Simulation summary

orthorhombic HfV4N5 in Immm was studied in DFT (PBE), where its N(E) within ~0.2 eV of E_F equals 0.693 states/eV per atom.
InGaAl2O6 in R3 (at 2 GPa) was studied in HSE06@PBE, where its calculated direct gap E_g,dir equals 4.893 eV.
cubic GdRu4Sb12 in Im-3 was studied in PBE+U, where its formation energy equals -0.28 eV per atom.
ZnAg6Cl8 in Fm-3m was studied in GFN1-xTB (tight binding) (remark: doubtful), where its direction-averaged hole mass m_h (harmonic mean) equals 0.994 m0.
tetragonal NbMoRu6 in P4/mmm was studied in DFT (PBE), where its N(E) within ~0.2 eV of E_F equals 1.068 states/eV per atom.
Within PBE+U, rhombohedral V2MnCoAs2 in R3m is found to have a direction-averaged hole mass m_h (harmonic mean) of 0.828 m0.
VMo3P4 in Pmm2 (+1% uniaxial strain along [001]) was studied in DFT-LDA, where its calculated energy gap equals 0.00 eV.
cubic LiCuTi4S8 in F-43m (under uniaxial strain of +1% in the [111] direction) was studied in DFT (r2SCAN), where its calculated energy gap equals 0.00 eV.
orthorhombic Mn2Ni2N in Cmmm was studied in MACE-MPA-0 (machine-learned potential), where its V/N equals 11.0 Å3/atom.
orthorhombic SrCaTi2O6 in Cmcm (ε_biax = +2% in the (001) plane) was studied in revPBE (remark: doubtful: differences from other cells or methods may come from unequal k-meshes, smearings or other settings), where its conduction-band effective mass equals 0.74 m0.
Within DFT (r2SCAN), orthorhombic ordered Ta0.5Nb0.5N in Pmc21 is found to have a N(E) within ~0.2 eV of E_F of 0.275 states/eV per atom.
Within DFT (PBEsol), Al2PAs in R3m is found to have a calculated energy gap of 1.25 eV.
Within HSE06@PBE, cubic In6PtGe2O9 in Fm-3m (ε_biax = +0.5% in the (001) plane) is found to have a calculated energy gap of 2.23 eV.
rhombohedral ZrVN2 in R-3m was studied in DFT-LDA, where its N(E) within ~0.2 eV of E_F equals 0.504 states/eV per atom and its ⟨v_F⟩ equals 4.282 10⁵ m/s.
Within DFT (PBEsol), cubic AgMoO3 in Pm-3m (constrained to the AgNbO3 lattice) (remark: doubtful) is found to have a N(E) within ~0.2 eV of E_F of 0.253 states/eV per atom.
L11 CoPt was studied in DFT-LDA, where its N(E) within ~0.2 eV of E_F equals 1.143 states/eV per atom, its ⟨v_F⟩ equals 3.713 10⁵ m/s, its spin polarization P close to the Fermi level equals -64.69 % and its highest spin magnetic moment among all atomic sites equals 1.870 μB. In experiments on CoPt (P4/mmm), the ordered moment is 1.7 μB (for Co, on a powder).
zinc-blende GaAs in F-43m (-2% biaxial strain in the (110) plane) was studied in HSE06@PBE, where its calculated direct gap E_g,dir equals 1.370 eV. When unstrained GaAs (F-43m) is measured, the band gap is 1.4 eV (300 K).
tetragonal Co2HfSi2 in I4/mmm was studied in DFT (PBE), where its N(E) within ~0.2 eV of E_F equals 0.527 states/eV per atom.
orthorhombic ZrPN3 in Amm2 was studied in DFT (PBEsol) (remark: doubtful), where its one-third of the trace of the high-frequency dielectric tensor equals 6.131 and its long-wavelength index of refraction (isotropic average) equals 2.476.
Within SevenNet-0+D3(BJ) (machine-learned potential), monoclinic InS in C2/m is found to have a lowest q = 0 optical phonon frequency ν_opt (minus sign if imaginary) of 41.59 cm-1.
1T-TiTe2 in P-3m1 (ε_biax = -1.6% in the (0001) plane) was studied in rev-vdW-DF2, where its V/N equals 25.9 Å3/atom. In the lab, unstrained TiTe2 (P-3m1) shows a volume of 26.76 Å³/atom (diffraction).
orthorhombic In3AuP4 in Pmmm was studied in GFN1-xTB (tight binding) (remark: doubtful: it relaxed to a cell whose proportions differ from the given one's by over 8%), where its lowest q = 0 optical phonon frequency ν_opt (minus sign if imaginary) equals -175.6 cm-1.
Within PBE+D3(BJ), orthorhombic NiNb2S5 in Cmcm is found to have a V/N of 18.7 Å3/atom.
Within PET-OMat-S (machine-learned potential), tetragonal HfNbO4 in P-4m2 is found to have a lowest q = 0 optical phonon frequency ν_opt (minus sign if imaginary) of 107.9 cm-1.